Simulation summary

Crystal, Space group, System, Functional, Result, experiment
CuScS2, Pnma, -, HSE06, calculated direct gap Eg^dir 2.38 eV; calculated band gap with SOC 2.19 eV, "CuScS2 (P3m1): smallest direct gap = 2.3 eV (optical absorption), band gap = 2.05 eV (powder, diffuse reflection spectroscopy)"
RhPd2Zn3Ga3, P-62m, -, r2SCAN, G 31.2 GPa; Young modulus 86.2 GPa; Poisson coefficient 0.38; ρ 9.07 g/cm3; bulk modulus 110 GPa; universal elastic anisotropy (AU) 1.2, -
WMo2PtN, P4/mmm, -, r2SCAN, CIE L* 79; CIELAB red-green coordinate a* 3; yellowness (b*) -8; C* 8, -
Mg4IrPt2, R-3m, Mössbauer signal from 193Ir nuclei, r2SCAN, Ir Mössbauer shift δ (w.r.t. Ir metal) -0.33 mm/s, -
ScZrPt4Ga2, P-6m2, -, r2SCAN, plasma frequency ωp 4.45 eV; square root of the mean-square Fermi velocity 5.20 ×10⁵ m/s; product of resistivity and mean free path 14.3 ×10⁻¹⁶ Ω m²; minimum unscreened plasma frequency 2.94 eV; largest principal plasma frequency 5.04 eV; ρ0λ along the best axis 11.2 ×10⁻¹⁶ Ω m², -
KCeSiS4, P21, -, r²SCAN+rVV10, bulk elastic modulus 26 GPa, -
Fe2ZnGa, P4/mmm, -, r2SCAN, net magnetic moment μ 0.00 Bohr magnetons per atom, -
PdCuAu6, P4/mmm, -, r2SCAN, mean Bader charge on palladium atoms 0.07 e; mean Bader charge on copper atoms 0.44 e; mean Bader charge on gold atoms -0.09 e, -
Sr2PdPtZn, Imm2, -, r2SCAN, ⟨V_Bader⟩(Sr) 19.8 Å^3; ⟨V_Bader⟩(Pd) 27.2 Å^3; ⟨V_Bader⟩(Pt) 30.9 Å^3; ⟨V_Bader⟩(Zn) 20.7 Å^3, -
Ba4SbAs2, I-42d, -, r²SCAN+rVV10, plasma frequency ωp 1.46 eV; square root of the mean-square Fermi velocity 1.55 ×10⁵ m/s; product of resistivity and mean free path 42.4 ×10⁻¹⁶ Ω m²; minimum unscreened plasma frequency 1.41 eV; largest principal plasma frequency 1.49 eV; ρ0λ along the best axis 40.7 ×10⁻¹⁶ Ω m², -
Pb2MnSnBr8, P2/m, -, r²SCAN+U+rVV10, CBM effective mass 1.10 m_e, -
RuRhPt2, P4mm, -, r2SCAN, Ru-4d N(EF) per eV per Ru atom 1.06; Rh-4d N(EF) per eV per Rh atom 0.92; Pt-5d N(EF) per eV per Pt atom 0.61, -
BaSnNb2O8, C2/m, -, r2SCAN, occupation n_5p per Ba atom 5.9; VBM-referenced center of mass of the occupied Ba 5p partial DOS -10.05 eV; occupation n_5s per Sn atom 0.6; VBM-referenced center of mass of the occupied Sn 5s partial DOS -6.12 eV; occupation n_5p per Sn atom 0.8; VBM-referenced center of mass of the occupied Sn 5p partial DOS -3.83 eV, -
TaTe2, R3m, -, r²SCAN+rVV10, formation energy -0.41 eV/atom, -
ScTiNi, Pnma, -, r2SCAN, wavelength of the reflectance dip 440 nm; R_min at the reflectivity dip 45 %, -
Ni2IrSn4, R-3m, -, r2SCAN, mean Bader charge on nickel atoms -0.41 e; mean Bader charge on iridium atoms -1.09 e; mean Bader charge on tin atoms 0.48 e, -
C2H13NO12Se2U, P-1, -, r²SCAN+rVV10, NN H–O separation 0.97 Å; NN N–H separation 1.03 Å; NN H–C separation 1.09 Å; NN O–Se separation 1.62 Å; NN U–O separation 1.77 Å, -
Rh3Ir2Pt3, Immm, -, r2SCAN, ⟨V_Bader⟩(Rh) 13.3 Å^3; ⟨V_Bader⟩(Ir) 14.5 Å^3; ⟨V_Bader⟩(Pt) 15.4 Å^3, -
Ba3SrAm2Ir2O12, P-4, -, r2SCAN, Am spin moment magnitude (with SOC) 4.56 μB; Ir spin moment magnitude (with SOC) 0.49 μB; total ms (with SOC) 7.92 μB per formula unit, -
Ca8Cu2Al, C2/m, -, r2SCAN, unscreened Drude plasma energy 2.38 eV; minimum unscreened plasma energy over polarizations 2.17 eV; ħω of the lowest plasmon 9.56 eV; plasmonic quality factor −ε1/ε2 at 633 nm 0.88; solar absorptivity of the opaque material 33 %; visible light transmission (VLT) through a 10 nm film 45 %, -
LaMg4Rh, Pmma, -, r2SCAN, mean Bader charge on lanthanum atoms 1.06 e; mean Bader charge on magnesium atoms 0.80 e; mean Bader charge on rhodium atoms -4.26 e, -
SrMg4Au5, P4/mmm, -, r2SCAN, interband contribution to ε2 at 0.5 eV 50; interband contribution to ε2 at 0.75 eV 40; interband contribution to ε2 at 1 eV 39; interband contribution to ε2 at 1.25 eV 34; interband contribution to ε2 at 1.5 eV 19; interband contribution to ε2 at 2 eV 18, -
Cu2CoF6, Cc, -, r²SCAN+U, elastic modulus c11 107 GPa; elastic modulus c12 57.9 GPa; elastic modulus c13 55.8 GPa; elastic modulus c22 115 GPa; elastic modulus c23 50.7 GPa; elastic modulus c33 67.0 GPa, -
TbAgPb, P63mc, -, r2SCAN, wavelength of the reflectance dip 420 nm; R_min at the reflectivity dip 48 %, -
BeCN2, Cm, -, r²SCAN+rVV10, principal EFG component Vzz at the Be site 1.35 ×10²¹ V/m²; EFG asymmetry parameter η at the Be site 0.17; Be quadrupolar coupling magnitude 1.72 MHz; highest ν_NQR(Be) 0.866 MHz; principal EFG component Vzz at the C site -2.28 ×10²¹ V/m²; EFG asymmetry parameter η at the C site 0.99, -
Y2TiIr4Ga3, P-4m2, Mössbauer signal from 193Ir nuclei, r2SCAN, mean IS (vs. metallic Ir) 0.83 mm/s, -
TbPtSi, Pnma, -, r2SCAN, bulk elastic modulus 139 GPa, -
Ag6Br5Cl, P3m1, -, r²SCAN+rVV10 shifted to the HSE06 gap, calculated blueshift of the absorption onset from the bandgap 0.12 eV; threshold energy for direct absorption of 10 per micrometer 4.23 eV; direct absorption coefficient at 589 nm 0.00 per μm; ideal solar cell efficiency for a 0.5 μm thick absorber with direct absorption only 12.7 %, -
FeTi(PO4)2, P1, -, r²SCAN+U, highest spin moment in any atom-centred sphere 3.54 μB, -
Ce5V2O12, P1, -, r²SCAN+U, μ_0M_s 0.26 T; spin polarisation at the Fermi level 100 %, -
Li2BaHfS4, I-42m, -, r²SCAN with spin–orbit coupling, spin-splitting energy ΔE (VB) 0.00 meV; k-linear spin-splitting coefficient of the valence band 0.06 eV Å; conduction-band spin splitting 81 meV, -
Sc4Rh2Cu, R-3m, -, r2SCAN, Re(ε) at 633 nm -4.5; imaginary part of the relative permittivity at 633 nm 13, -